Q: What does DD-r2SCANH with spin-orbit coupling give for rubidium yttrium oxide (RbYO2) (R-3m)?
A: The computed VBM–CBM gap is 6.55 eV.

Q: What does r2SCAN give for sodium lithium silicide (NaLi2Si) (P63/mmc)?
A: The computed VBM–CBM gap is 0.00 eV.

Task: estimate the HSE06 result for InSiTe3 (P-31m).
Answer: computed VBM–CBM gap 0.95 eV

Task: estimate the HSE06 result for barium holmium oxide (Ba3Ho4O9) (R3) (remark: 4f levels left out).
Answer: computed VBM–CBM gap 5.15 eV

Task: estimate the r2SCANh result for lithium lutetium tungsten oxide (LiLuW2O8) (P2/c).
Answer: computed VBM–CBM gap 4.92 eV

Q: What does HSE06 give for Na4SO5 (C2/c)?
A: The computed VBM–CBM gap is 4.37 eV.

Task: estimate the HSE06 result for BiB2O3F3 (R3).
Answer: computed VBM–CBM gap 6.80 eV

Q: What does r2SCANh give for beryllium scandium aluminum sulfide (BeScAlS4) (Pnma)?
A: The computed VBM–CBM gap is 2.56 eV.

Q: What does r2SCAN give for Tl2CoI4 (I-42m)?
A: The computed VBM–CBM gap is 1.30 eV.

Task: estimate the HSE06 result for SeOBr2 (P212121).
Answer: computed VBM–CBM gap 3.49 eV

Task: estimate the HSE06 result for cesium lithium mercury sulfide (CsLiHg2S3) (P2221).
Answer: computed VBM–CBM gap 1.72 eV

Task: estimate the r2SCAN result for yttrium zirconium hydride (YZr2H7) (I41md).
Answer: computed VBM–CBM gap 0.00 eV

Q: What does HSE06 give for lutetium fluoride (LuF3) (P63/m)?
A: The computed VBM–CBM gap is 10.37 eV.

Task: estimate the DD-r2SCANH with spin-orbit coupling result for AlAsO3 (R-3).
Answer: computed VBM–CBM gap 6.43 eV

Experiment gives CsF (Fm-3m) a band gap of 10.0 eV.
Q: What does DD-r2SCANH with spin-orbit coupling give for rock-salt CsF (Fm-3m)?
A: The computed VBM–CBM gap is 10.13 eV.

Task: estimate the DD-r2SCANH with spin-orbit coupling result for Be4ReN5 (Cc).
Answer: computed VBM–CBM gap 2.64 eV

Q: What does PBEsol give for LiMgPdSn-type TiFeCoAl?
A: The computed VBM–CBM gap is 0.06 eV.

Q: What does HSE06 give for strontium magnesium iron hydride (SrMg2FeH8) (P-3m1)?
A: The computed VBM–CBM gap is 3.86 eV.

Task: estimate the HSE06 result for KSi2N3 (Imm2).
Answer: computed VBM–CBM gap 4.21 eV

In the lab, AgI (phase not stated) shows a band gap of 2.8 eV (direct).
Q: What does HSE06 give for rocksalt AgI?
A: The computed VBM–CBM gap is 1.77 eV.

Q: What does PBE give for ErAl3(BO3)4 (R32) (remark: 4f levels left out)?
A: The computed VBM–CBM gap is 5.65 eV.

Measurements on CuAlCl4 (P-42c) find an optical gap of 4.3 eV (powder, diffuse reflectance edge).
Task: estimate the HSE06 result for copper aluminum chloride (CuAlCl4) (P-42c).
Answer: computed VBM–CBM gap 4.49 eV

Task: estimate the G0W0 with spin-orbit coupling result for CaHfO3 (Imma).
Answer: computed VBM–CBM gap 6.37 eV

Task: estimate the PBE result for potassium silver sulfide (KAgS) (Pnma).
Answer: computed VBM–CBM gap 2.23 eV

Task: estimate the HSE06 result for BaTaPN4 (I-4).
Answer: computed VBM–CBM gap 3.86 eV

Q: What does r2SCAN give for europium iron phosphide (Eu2FeP2) (Ibam)?
A: The computed VBM–CBM gap is 0.00 eV.

Task: estimate the HSEsol result for AgPS3 (C2/m).
Answer: computed VBM–CBM gap 2.31 eV

Task: estimate the r2SCAN result for La2Hg3Zn intermetallic (P6/mmm).
Answer: computed VBM–CBM gap 0.00 eV

Experimentally, AgBiI4 (rudorffite, hexagonal setting, R-3m) has a band gap of 1.72 eV (powder, UV-vis diffuse reflectance).
Task: estimate the HSE06 result for AgBiI4 (P2/m).
Answer: computed VBM–CBM gap 1.86 eV

Task: estimate the HSE06 result for Cs5I4Br (P4/m).
Answer: computed VBM–CBM gap 4.94 eV

Task: estimate the HSE06 result for Cs2AuO2Br (Cmcm).
Answer: computed VBM–CBM gap 3.28 eV

Q: What does r2SCAN+rVV10 give for Cr2SeBr3 (Cc)?
A: The computed VBM–CBM gap is 0.52 eV.